First-principles data

1. InAl3Sb4 in P1: DFT (r2SCAN) average volume per atom 30.8 Å3/atom
2. Ba2GeO4 in Ama2: SevenNet-0 (machine-learned potential) average volume per atom 18.7 Å3/atom
3. KLiS in P4/nmm, No. 129: DFT-PBEsol average volume per atom 21.0 Å3/atom
4. BaSr2CrF8 in P-1, No. 2: DFT (r2SCAN) average volume per atom 16.5 Å3/atom
5. LaAuAsH in P3m1, No. 156: PBEsol+D3(BJ) average volume per atom 17.3 Å3/atom
6. V8Co in I4/mmm, No. 139: DFT (r2SCAN) average volume per atom 12.8 Å3/atom
7. Pt2Co3Cu3 in C222, No. 21: mBEEF (remark: doubtful: the cell isn't fully relaxed) average volume per atom 12.4 Å3/atom
8. Ba2Co5Ge4 in C2/m, No. 12: DFT-PBEsol average volume per atom 18.3 Å3/atom
9. InCu3O2 in Cmce: DFT (r2SCAN) average volume per atom 15.9 Å3/atom
10. α-MnS in Fm-3m, No. 225: PET-OMat-S (machine-learned potential) average volume per atom 15.4 Å3/atom [experiment: volume = 17.82 Å³/atom (diffraction)]
11. FeCo2Pt5Ni2 in P4/mmm, No. 123: SevenNet-l3i5 (machine-learned potential) average volume per atom 13.2 Å3/atom
12. CdSn2As2 in R-3m, No. 166: DFT (r2SCAN) average volume per atom 24.7 Å3/atom
13. Sc2ZnGa in Fm-3m, No. 225: DFT-PBEsol average volume per atom 18.0 Å3/atom
14. Y2ZrIr3 in P6_3/mmc, No. 194: DFT (r2SCAN) average volume per atom 19.4 Å3/atom
15. Mg3SeS2 in Pm, No. 6: DFT-PBEsol average volume per atom 23.7 Å3/atom
16. Ca3Mg6SbP2As3 in P31m, No. 157: PET-OMAD-S+D3(BJ) (machine-learned potential) average volume per atom 22.0 Å3/atom
17. In2Te in C2/m, No. 12: MACE-MPA-0 (machine-learned potential) (remark: doubtful) average volume per atom 32.0 Å3/atom
18. Sc2Ti3Mn3P4 in Pmm2, No. 25: DFT-PBEsol average volume per atom 14.0 Å3/atom
19. InAsP2Se6 in P2_1, No. 4: hybrid DFT (HSE06) average volume per atom 28.7 Å3/atom
20. Sr4CdCuP2As2 in Cm, No. 8: SevenNet-0 (machine-learned potential) average volume per atom 27.8 Å3/atom
21. Sr2GdO4 in Pbam, No. 55: DFT (r2SCAN) average volume per atom 16.1 Å3/atom
22. FeNi4 in I4/m, No. 87: MACE-MPA-0 (machine-learned potential) average volume per atom 11.1 Å3/atom
23. Sc8C4S2TeSe in Imm2, No. 44: DFT-PBEsol average volume per atom 15.8 Å3/atom
24. MgLa2NbO6 in R-3, No. 148: DFT-PBEsol average volume per atom 12.5 Å3/atom